Computed values

1. V(PO₄)(OH) in P1̄: r2SCAN+U average volume per atom 10.6 Å3/atom
2. α-cobalt metal in P6₃/mmc: DFT-r2SCAN average volume per atom 10.6 Å3/atom; vs experiment: volume = 11.07 Å³/atom (diffraction)
3. TaIBr₄ in P1̄: HSEsol average volume per atom 35.1 Å3/atom
4. ZrVN in P4/nmm: DFT-r2SCAN average volume per atom 12.7 Å3/atom
5. SbTe in P-3m1: vdW-DF-cx average volume per atom 31.5 Å3/atom
6. NaCl-type scandium monobismuthide: DFT-r2SCAN average volume per atom 27.2 Å3/atom
7. La₄HgTe₃ in Cmmm: r2SCAN+rVV10 average volume per atom 33.7 Å3/atom
8. Nb₂Te₉ in P1̄: r2SCAN+rVV10 average volume per atom 32.9 Å3/atom
9. AgCdAlTe₃ in I4̄2d: DFT-r2SCAN average volume per atom 32.2 Å3/atom
10. SrTa₄O₁₁ in P6₃22: r2SCAN+rVV10 average volume per atom 13.0 Å3/atom; vs experiment: volume = 13.05 Å³/atom (295 K, diffraction)
11. MgHg₂Te₃ in Imm2: DFT-r2SCAN average volume per atom 34.9 Å3/atom
12. FeSi-type RuSi in P213: r2SCAN0 average volume per atom 12.7 Å3/atom
13. CdV2O6 in Pbcn: HSEsol average volume per atom 10.7 Å3/atom; vs experiment: CdV2O6 (C2/m): volume = 12.01 Å³/atom (diffraction)
14. SrSnGeO₅ in C2/c: DFT-r2SCAN average volume per atom 13.6 Å3/atom
15. Y₂PtGe in P2₁/m: DFT-r2SCAN average volume per atom 22.9 Å3/atom
16. Ca₂Cu₂Si₃ in Cmcm: DFT-r2SCAN average volume per atom 17.9 Å3/atom
17. Ca₄In₃Ge₄ in C2/m: r2SCAN+rVV10 average volume per atom 24.0 Å3/atom
18. 1T-zirconium(IV) selenide in P3̄m1: optB86b-vdW average volume per atom 25.1 Å3/atom
19. Zr₂Co₂Pb in Cmmm: DFT-r2SCAN average volume per atom 18.3 Å3/atom
20. X2 phase yttrium oxyorthosilicate: r2SCAN+rVV10 average volume per atom 13.2 Å3/atom; vs experiment: volume = 13.32 Å³/atom (diffraction)
21. YZr₃Ir₂ in Fd3̄m: DFT-r2SCAN average volume per atom 21.6 Å3/atom
22. MgAgAs-type TiPtGe: r2SCAN+rVV10 average volume per atom 17.4 Å3/atom
23. Y₃ZnN in Pnma: DFT-r2SCAN average volume per atom 21.3 Å3/atom
24. Ba₂AuCd₅ in Cmcm: DFT-r2SCAN average volume per atom 28.9 Å3/atom
25. CaAu10Al2 in Fmmm: DFT-r2SCAN average volume per atom 18.8 Å3/atom
26. HfTa₃N₄ in Pm3̄m: DFT-r2SCAN average volume per atom 10.8 Å3/atom
27. CeIrPt₂B in P4mm: DFT-r2SCAN average volume per atom 15.9 Å3/atom
28. In₃VO₆ in R3̄: r2SCAN+U average volume per atom 12.4 Å3/atom
29. Hf₂Ni in I4/mcm: DFT-r2SCAN average volume per atom 17.6 Å3/atom; vs experiment: volume = 17.95 Å³/atom (diffraction)
30. inverse Heusler Fe₂CoSi in F4̄3m: DFT-r2SCAN average volume per atom 10.8 Å3/atom
31. NdBiO₃ in R3c: DFT-HSE06 average volume per atom 17.6 Å3/atom
32. tetragonal palladous oxide in P4₂/mmc: DFT-r2SCAN average volume per atom 12.5 Å3/atom; vs experiment: volume = 12.23 Å³/atom (diffraction)